First-principles data

Crystal, Space group, Case, Theory, Remark, Result, experiment
Pb7S5SeTe, Cm, -, HISS, -, calculated maximum gap around the Fermi energy 0.983 eV; calculated highest occupied to lowest unoccupied eigenvalue gap 0.983 eV, -
Y3TaO7, "Cmcm, no. 63", "lanthanum substitutional on yttrium (8-fold site), 1-in-12 replacement", HSE06 hybrid DFT, -, calculated maximum gap around the Fermi energy 5.241 eV; calculated highest occupied to lowest unoccupied eigenvalue gap 5.241 eV, -
Na4AgI5, "R-3m, no. 166", "potassium substitutional on sodium (site 1 of 2), 1-in-16 replacement", WC, -, calculated maximum gap around the Fermi energy 2.552 eV; calculated highest occupied to lowest unoccupied eigenvalue gap 2.552 eV, -
Ga8PGeAs5Sb, "P1, no. 1", closely spaced impurity pair, HSE06 hybrid DFT, -, calculated maximum gap around the Fermi energy 0.823 eV; calculated highest occupied to lowest unoccupied eigenvalue gap 0.000 eV, -
wolframite-type ScTaO4, -, "lutetium substitutional on tantalum, 1-in-4 replacement", r2SCAN+rVV10, -, calculated maximum gap around the Fermi energy 3.877 eV; calculated highest occupied to lowest unoccupied eigenvalue gap 0.034 eV, -
hexagonal perovskite BaNiO3, -, -, DD-r2SCANH, -, calculated maximum gap around the Fermi energy 3.606 eV; calculated highest occupied to lowest unoccupied eigenvalue gap 3.606 eV, -
SnGeO4, "Pmmm, no. 47", "gallium substitutional on germanium (site 1 of 2), 1-in-8 replacement", rev-vdW-DF2, -, calculated maximum gap around the Fermi energy 1.035 eV; calculated highest occupied to lowest unoccupied eigenvalue gap 0.000 eV, -
AcOBr, "P4/nmm, no. 129", -, DD-r2SCANH, -, calculated maximum gap around the Fermi energy 6.483 eV; calculated highest occupied to lowest unoccupied eigenvalue gap 6.483 eV, -
WMo3S8, "P-6m2, no. 187", "neutral vacant sulfur site (site 4 of 4), calculated in a cell of 48 atoms", HSE06+D3(BJ), -, calculated maximum gap around the Fermi energy 0.628 eV; calculated highest occupied to lowest unoccupied eigenvalue gap 0.628 eV, -
Zn2SiO4-V, "Imma, no. 74", "germanium substitutional on silicon, 1-in-4 replacement", BEEF-vdW, -, calculated maximum gap around the Fermi energy 2.151 eV; calculated highest occupied to lowest unoccupied eigenvalue gap 2.151 eV, "undoped Zn2SiO4 (willemite, R-3): band gap = 5.4 eV"
Cs3RbCu2P2, "Pm, no. 6", "neutral vacant rubidium site, calculated in a cell of 32 atoms", r2SCAN+D4, "doubtful: the moment doesn't fit the electron count, so bands are partly filled on this k-mesh", calculated maximum gap around the Fermi energy 1.115 eV; calculated highest occupied to lowest unoccupied eigenvalue gap 0.000 eV, -
CsRbTe3, Cc, -, HISS, -, calculated maximum gap around the Fermi energy 1.329 eV; calculated highest occupied to lowest unoccupied eigenvalue gap 1.329 eV, -
Y3InO6, "R-3, no. 148", "mercury substitutional on indium (site 2 of 2), 1-in-4 replacement", r2SCAN meta-GGA, -, calculated maximum gap around the Fermi energy 3.291 eV; calculated highest occupied to lowest unoccupied eigenvalue gap 0.000 eV, "Y1.5In0.5O3 (alloy, Ia-3): band gap = 4.7 eV (film, UV-vis transmission)"
KBH4, P42/nmc, "Zn substituting for B, 1 in 8", HSE06 hybrid DFT, -, calculated maximum gap around the Fermi energy 4.919 eV; calculated highest occupied to lowest unoccupied eigenvalue gap 0.510 eV; net magnetic moment of the simulation cell (spin only) 1 μ_B; largest on-site spin moment 0.148 μ_B, -
scheelite-type SrCrO4, -, "vanadium substitutional on chromium, 12.5% V substitution", r2SCAN+rVV10, -, calculated maximum gap around the Fermi energy 2.370 eV; calculated highest occupied to lowest unoccupied eigenvalue gap 0.161 eV, "undoped SrCrO4 (P21/c): band gap = 2.44 eV (powder, UV-visible diffuse reflectance)"
thortveitite-type In2Ge2O7, -, "erbium substitutional on indium, 1-in-6 replacement", HSE06 hybrid DFT, -, calculated maximum gap around the Fermi energy 4.114 eV; calculated highest occupied to lowest unoccupied eigenvalue gap 4.114 eV; net magnetic moment of the simulation cell (spin only) 3 μ_B; largest on-site spin moment 2.967 μ_B, undoped In2Ge2O7 (C2/m): band gap = 4.43 eV
rhombohedral perovskite BiAlO3, -, -, HISS, -, calculated maximum gap around the Fermi energy 4.808 eV; calculated highest occupied to lowest unoccupied eigenvalue gap 4.808 eV, -
cotunnite HfO2, "Pnma, no. 62", "manganese substitutional on hafnium, 1-in-8 replacement", HSE06 hybrid DFT, -, calculated maximum gap around the Fermi energy 3.309 eV; calculated highest occupied to lowest unoccupied eigenvalue gap 3.309 eV; net magnetic moment of the simulation cell (spin only) 3 μ_B, "undoped HfO2 (monoclinic, P21/c): band gap = 5.7 eV"
TiGeO4, Pmmm, -, rev-vdW-DF2, -, calculated maximum gap around the Fermi energy 1.244 eV; calculated highest occupied to lowest unoccupied eigenvalue gap 1.244 eV, -
beta-Al2TiO5, "Cmcm, no. 63", "antimony substitutional on titanium, 1-in-6 replacement", WC, -, calculated maximum gap around the Fermi energy 2.698 eV; calculated highest occupied to lowest unoccupied eigenvalue gap 0.151 eV, -
Ag2PbMnCl6, "R-3, no. 148", "neutral native chlorine interstitial, calculated in a cell of 30 atoms", PBE0, -, calculated maximum gap around the Fermi energy 2.049 eV; calculated highest occupied to lowest unoccupied eigenvalue gap 1.947 eV; net magnetic moment of the simulation cell (spin only) 14 μ_B; largest on-site spin moment 4.573 μ_B, -
orthorhombic Cu2ZnSiSe4, -, "bromine substitutional on selenium (site 3 of 3), 1-in-16 replacement", PBEsol+D3(BJ), -, calculated maximum gap around the Fermi energy 0.237 eV; calculated highest occupied to lowest unoccupied eigenvalue gap 0.000 eV, "undoped Cu2ZnSiSe4 (wurtz-stannite, Pmn21): band gap = 2.2 eV (300 K, indirect)"
K2TiO3, "Cmcm, no. 63", "vanadium substitutional on titanium, 1-in-6 replacement", B3LYP, -, calculated maximum gap around the Fermi energy 3.794 eV; calculated highest occupied to lowest unoccupied eigenvalue gap 3.794 eV; net magnetic moment of the simulation cell (spin only) 1 μ_B; largest on-site spin moment 0.776 μ_B, -
CaAl2Te4, "Cccm, no. 66", "germanium substitutional on aluminum, 1-in-12 replacement", HSE06 hybrid DFT, -, calculated maximum gap around the Fermi energy 1.104 eV; calculated highest occupied to lowest unoccupied eigenvalue gap 0.000 eV, -
In2PAs, "P1, no. 1", "neutral antisite phosphorus on the arsenic sublattice (site 2 of 2), calculated in a cell of 32 atoms", HISS, -, calculated maximum gap around the Fermi energy 1.216 eV; calculated highest occupied to lowest unoccupied eigenvalue gap 1.216 eV, -
Ba3CaSe4, "Cmmm, no. 65", -, evGW0@r2SCAN, -, calculated maximum gap around the Fermi energy 3.141 eV; calculated highest occupied to lowest unoccupied eigenvalue gap 3.141 eV, -
K2BaCuN6O12, "Fmmm, no. 69", "neutral vacant nitrogen site (site 2 of 3), calculated in a cell of 44 atoms", r2SCANh, -, calculated maximum gap around the Fermi energy 1.881 eV; calculated highest occupied to lowest unoccupied eigenvalue gap 1.881 eV; net magnetic moment of the simulation cell (spin only) 3 μ_B; largest on-site spin moment 0.625 μ_B, -
LiScPtGe, "F-43m, no. 216", -, GW (G₀W₀@PBE), -, calculated maximum gap around the Fermi energy 1.218 eV; calculated highest occupied to lowest unoccupied eigenvalue gap 1.218 eV, -
Bi2S3O12, "C2/c, no. 15", "titanium substitutional on bismuth, 1-in-4 replacement", r2SCAN+D3(BJ), -, calculated maximum gap around the Fermi energy 2.313 eV; calculated highest occupied to lowest unoccupied eigenvalue gap 0.952 eV, -
chalcopyrite CuBSe2, I-42d, "Cr substituting for Cu, 1 in 8", HSE06 hybrid DFT, -, calculated maximum gap around the Fermi energy 1.644 eV; calculated highest occupied to lowest unoccupied eigenvalue gap 1.644 eV; net magnetic moment of the simulation cell (spin only) 5 μ_B; largest on-site spin moment 4.070 μ_B, -
high-pressure delta-V2O5, -, "rhenium substitutional on vanadium, 1-in-8 replacement", HSE06 hybrid DFT, doubtful: the cell isn't fully relaxed, calculated maximum gap around the Fermi energy 2.012 eV; calculated highest occupied to lowest unoccupied eigenvalue gap 2.012 eV; net magnetic moment of the simulation cell (spin only) 2 μ_B; largest on-site spin moment 0.756 μ_B, "undoped V2O5 (orthorhombic alpha-V2O5, Pmmn): optical gap = 2.47 eV (powder, UV-Vis absorption)"
M-YTaO4, -, -, r2SCAN meta-GGA, -, calculated maximum gap around the Fermi energy 4.653 eV; calculated highest occupied to lowest unoccupied eigenvalue gap 4.653 eV, "optical gap = 5.0 eV (single crystal, absorption edge from Tauc plots of polarized transmittance)"